Computed values

| Formula | Space group | System | Method | Remark | Result | measured |
|---|---|---|---|---|---|---|
| zinc-blende ZnS | - | -3% axial strain in the [001] direction | DFT (PBEsol) | - | volume 19.1 Å³ per atom | unstrained ZnS (F-43m): volume 19.78 Å³/atom (diffraction) |
| VZn3 intermetallic | Pm-3m, No. 221 | - | rSCAN | - | volume 13.5 Å³ per atom | volume 14.24 Å³/atom (diffraction) |
| platinum | Fm-3m, No. 225 | ε_biax = -1.5% in the (001) plane | DFT (PBE) | - | volume 15.5 Å³ per atom | unstrained Pt (Fm-3m): volume 15.08 Å³/atom (diffraction) |
| barium calcium antimonide BaCa2Sb2 | P-3m1, No. 164 | - | PET-MAD-S 1.6 (machine-learned potential) | without LO-TO splitting | highest zone-center phonon 185 cm⁻¹ | - |